{"compound": "rock-salt AgCl", "system": "(001) facet, slab thickness = 22.2 Å", "method": "LDA", "calculated smallest direct gap [eV]": 1.988, "lab value": "bulk AgCl (Fm-3m): smallest direct gap 5.1 eV (roughly, at an unstated temperature, from the absorption edge)"}
{"compound": "rhombohedral AgInTe₂", "space_group": "R3m, no. 160", "system": "(112̄0) facet, slab thickness = 4.4 Å", "method": "PW91", "electron affinity [eV]": 3.91}
{"compound": "Zr3RuW2Si3", "system": "(010) film, about 12 Å thick ({10-10} on the underlying hexagonal axes), with Pt for the outermost Si", "method": "revPBE", "density of states within about 0.2 eV of the Fermi level [states/eV per atom]": 0.707}
{"compound": "wurtzite InP", "system": "(101̄0) facet, slab thickness = 10.9 Å", "method": "HSE03", "ionization energy [eV]": 5.43, "lab value": "InP (F-43m): ionisation energy 5.7 eV (photoemission threshold)"}
{"compound": "orthorhombic Nb₈C₅N", "space_group": "Cmmm, no. 65", "method": "LDA", "mean distance from C to its 6 nearest neighbours [Å]": 2.191}
{"compound": "Mg2SnSiN4", "space_group": "I-4", "system": "(100) surface, 9.5 Å film", "method": "GGA-PBE", "surface energy [J/m2]": 2.77}
{"compound": "rock-salt TiN", "system": "(001) facet, slab thickness = 17.0 Å", "method": "GGA-PBE", "surface energy [J/m2]": 1.23}
{"compound": "WMoSi4", "space_group": "Cmme", "system": "(110) surface, 3.9 Å film", "method": "GGA-PBEsol", "density of states within about 0.2 eV of the Fermi level [states/eV per atom]": 0.521}
{"compound": "orthorhombic PdNiGeSi", "space_group": "Pmn2₁, no. 31", "system": "(010) facet, slab thickness = 11.5 Å", "method": "r²SCAN", "calculated band gap [eV]": 0.00}
{"compound": "monoclinic CoP₂", "space_group": "P2₁/c, no. 14", "system": "(100) facet, slab thickness = 10.1 Å", "method": "GGA-PBE", "surface energy [J/m2]": 1.16}
{"compound": "A15 Ti3Hg", "space_group": "Pm-3n", "system": "neutral Hg-on-Ti antisite, 32-atom cell", "method": "GGA-PBE", "mean outward shift of the defect site's first shell of neighbours [Å]": 0.039, "largest shift of a host atom [Å]": 0.157}
{"compound": "CsCl-type LiAg", "space_group": "Pm-3m", "method": "revPBE", "volume [Å³/atom]": 16.7, "lab value": "volume 15.90 Å³/atom (diffraction)"}